- Ta in Im-3m, (001) surface, 14.8 Å film: rVV10 calculated band gap 0.00 eV; vs measured: bulk Ta (Im-3m): band gap = 0 eV (a metal, no gap)
- BiSbTe$_{3}$ in R3m, #160: PBE+D3(BJ) mean atomic volume 32.3 Å³/atom
- CoNiCu$_{2}$(100) surface in I$\bar{4}$m2, #119, 7.1 Å thick layer: SevenNet-0 (machine-learned potential) specific surface energy 1.70 J/m^2
- RuCo5 in C2/m, (100) surface, 12.2 Å film: r2SCAN meta-GGA density of states within about 0.2 eV of the Fermi energy 0.794 states/eV per atom, spin polarisation near the Fermi level -37.30 %, largest local spin magnetic moment μ$_{spin}$ 1.947 μ_B
- In$_{3}$Ga$_{3}$S$_{2}$Se$_{4}$ in Cm, #8, 2D slab, layer count 1: PBE+D3(BJ) enthalpy of formation -0.47 eV per atom
- Hf$_{3}$SSe$_{2}$Te$_{3}$ in Cm, #8, 2D slab, layer count 1: PBE+D3(BJ) (remark: doubtful) work function Φ 4.69 eV
- LaY in P63/mmc: DFT (PBE) density of states within about 0.2 eV of the Fermi energy 1.489 states/eV per atom, average v$_{F}$ 2.701 10⁵ m/s
- HfGeO$_{4}$ (hafnium germanate) in Cmmm, #65, (100) face, 9.8 Å thick layer: DFT (PBEsol) ⟨d$_{NN}$⟩ 1.903 Å, film thickness (nucleus to nucleus) 9.107 Å, smallest interatomic separation 1.800 Å
- Ca$_{2}$N (calcium subnitride) in R$\bar{3}$m, #166, (11$\bar{2}$0) face, 8.9 Å thick layer: WC work function Φ 2.34 eV; vs measured: Ca2N (R-3m): work function = 3.5 eV (photoemission)
- ε-tantalum(III) nitride(10$\bar{1}$0) surface in P$\bar{6}$2m, #189, 7.6 Å thick layer: DFT (PBE) density of states within about 0.2 eV of the Fermi energy 0.381 states/eV per atom
- ordered Ge$_{0.875}$Si$_{0.125}$ in R3m, #160: DFT-LDA calculated E$_{LUMO}$ − E$_{HOMO}$ 0.066 eV
- SiO$_{2}$ (silicon(IV) oxide) in I$\bar{4}$, #82, neutral vacant Si site, simulation box of 36 atoms: DFT (PBEsol) calculated largest eigenvalue gap in the neighborhood of the Fermi level 3.708 eV, calculated E$_{LUMO}$ − E$_{HOMO}$ 3.708 eV; vs measured: undoped SiO2 (phase not stated): band gap = 9.0 eV (indirect)
- ordered InP$_{0.5}$As$_{0.5}$(11$\bar{2}$0) surface in R3m, #160, 8.6 Å thick layer: DFT (PBE) specific surface energy 0.49 J/m^2
- ZrB$_{12}$ (zirconium dodecaboride) in Fm$\bar{3}$m, #225, (001) face, 7.4 Å thick layer: DFT-LDA density of states within about 0.2 eV of the Fermi energy 0.214 states/eV per atom
- zincblende Si$_{0.5}$Ge$_{0.5}$(110) surface, hydrogen-terminated film, 5.9 Å thick: MACE-MPA-0 (machine-learned potential) excess energy per unit surface area vs. the bulk and free H$_{2}$ molecules 0.174 J/m^2
- ordered AlP$_{0.6}$As$_{0.4}$ in I$\bar{4}$m2, #119, neutral vacant As site, simulation box of 50 atoms: DFT-LDA total magnetization of the cell 0.946 μ_B, largest local spin magnetic moment μ$_{spin}$ 0.044 μ_B
- WMoS$_{2}$Se$_{2}$ in Cm, #8, 2D slab, layer count 1: HSE06@PBE calculated direct gap E$_{g}$,dir 2.289 eV; vs measured: WMoS2Se2 (alloy, P63/mmc): optical gap = 1.74 eV (nanostructure, UV-Vis absorbance)
- BaSrTiSnO$_{6}$ in Pmm2, #25: MACE-MPA-0 (machine-learned potential) K$_{0}$ 124 GPa
- Sc$_{2}$InN$_{3}$(110) surface in I4/mmm, #139, 9.2 Å thick layer: DFT (PBEsol) VBM depth below vacuum 4.14 eV
- 4H-zinc monosulfide(11$\bar{2}$0) surface in P6$_{3}$mc, #186, 7.6 Å thick layer: HSE06@PBE VBM depth below vacuum 6.99 eV; vs measured: ZnS (phase not stated): ionisation energy = 7.5 eV (photothreshold)
- ordered Mg$_{0.5}$Zn$_{0.5}$O in P3m1, #156, F-for-O substitution (site 2 of 6), dopant: F, 16.7%: DFT (PBEsol) calculated E$_{LUMO}$ − E$_{HOMO}$ 0.000 eV, calculated largest eigenvalue gap in the neighborhood of the Fermi level 0.203 eV; vs measured: Mg0.5Zn0.5O (alloy): band gap = 4.5 eV (film)
- beta-trisilicon tetranitride, neutral native N interstitial, simulation box of 28 atoms: DFT-LDA total magnetization of the cell 1 μ_B, largest local spin magnetic moment μ$_{spin}$ 0.367 μ_B
- HfTiN(100) surface in Pmn2$_{1}$, #31, 4.7 Å thick layer: DFT (PBEsol) specific surface energy 2.65 J/m^2
- orthorhombic PdSe2 in Pbca, neutral Se-on-Pd antisite, 24-atom cell: rVV10 density of states within about 0.4 eV of the Fermi energy 0.564 states/eV per atom
- BAl$_{3}$P$_{4}$ in Cc, #9: r2SCAN meta-GGA average distance d$_{avg}$ from B to the 4 nearest atoms 2.074 Å
- ScCd$_{3}$ in P6$_{3}$/mmc, #194, neutral vacant Sc site, 24-site supercell, μ_Cd at the Cd-rich limit: DFT (PBEsol) defect formation energy 0.58 eV
- Ru4AlGe3 in Im-3m: DFT (PBEsol) (remark: doubtful) density of states within about 0.4 eV of the Fermi energy 0.334 states/eV per atom
- YTaO$_{4}$ (yttrium orthotantalate) in P2$_{1}$, #4, (001) face, 10.8 Å thick layer: MACE-MPA-0+D3(BJ) (machine-learned potential) specific surface energy 2.15 J/m^2
- ordered AlSe$_{0.5}$S$_{0.5}$ in R3m, #160, Cl-for-S substitution (site 1 of 2), substitution level 1/8: PBE+D3(BJ) (remark: doubtful: the moment doesn't fit the electron count, so bands are partly filled on this k-mesh) calculated largest eigenvalue gap in the neighborhood of the Fermi level 0.453 eV, calculated E$_{LUMO}$ − E$_{HOMO}$ 0.000 eV
- Janus SnSSe in P3m1, #156, 2D slab, 2-layer stack: PET-OMAD-S+D3(BJ) (machine-learned potential) cleavage energy 0.57 J/m^2
- LiOH in P4/nmm, sheet, 4 layers: PBE+D3(BJ) cleavage energy 0.48 J/m^2
- CoNiO$_{4}$ in P2/m, #10: PBE+D3(BJ) average layer spacing d$_{avg}$ 4.384 Å